Crystal  Symmetry  Case  Functional  Result  measured
La3SbSe3  Cc  -  an optimally tuned hybrid with spin-orbit coupling  calculated bandgap energy 1.20 eV  -
10^18.95 cm⁻³ Be-doped GaSb from growth at 600 °C and anion share 0.5  -  -  VASP (PBEsol with hybrid band edges)  decimal logarithm of the hole number density per cubic centimetre 18.96; acceptor transition level relative to the VBM 0.0101 eV; log10 of the compensating charge concentration in cm⁻³ 15.09; dopant supersaturation -0.301 eV  -
FeSi2  P4/mmm  -  r2SCAN  mean atomic volume 12.2 Å^3/atom  volume 12.47 Å³/atom (diffraction)
CdW2O2S5  C2  -  HSE06  calculated direct band gap 2.45 eV  -
Li2BaPd2  I4/mmm  (103)-oriented surface  r2SCAN  E_vac − EF 2.91 eV  -
LiYTe2  I41/amd  -  r2SCAN+rVV10  E_form -1.51 eV atom⁻¹  -
LaFeSi  P4/nmm  no spin  PBE  E_form -0.58 eV atom⁻¹  -
Nb2V2N5  C2/m  -  r2SCAN  crystallographic density Dx 6.31 g cm⁻³; energy relative to competing phases 75 meV per atom; cohesion energy 6.29 eV atom⁻¹; density of states at the Fermi level 0.24 per eV per atom  -